Simulation summary

| crystal | symmetry | measured | functional | remark | result |
|---|---|---|---|---|---|
| rock-salt LiBr | Fm-3m | LiBr (Fm-3m): highest zone-centre phonon 170 cm⁻¹ (film, far-infrared transmission) | revPBE | without LO-TO splitting | highest optical phonon frequency at Γ 113 cm⁻¹ |
| malayaite (SnCaSiO₅) | - | - | BLYP | - | high-frequency relative permittivity 3.44 |